{"formula": "monoclinic NaNiO2", "xc": "BEEF-vdW", "net magnetization [Bohr magnetons per atom]": 0.2}
{"formula": "orthorhombic GeS2", "xc": "rev-vdW-DF2", "length of lattice vector a [Å]": 11.835, "cell length b [Å]": 22.638, "c-axis length [Å]": 6.865, "expt.": "a = 11.66, b = 22.34, c = 6.86 Å (diffraction, on the paper's own axes)"}
{"formula": "EuMnO3", "sg": "#62", "xc": "revPBE", "formation energy from the elements [eV/atom]": -2.2}
{"formula": "PrPt", "sg": "Pnma", "xc": "optB86b-vdW", "length of lattice vector a [Å]": 7.345, "cell length b [Å]": 4.610, "c-axis length [Å]": 5.728}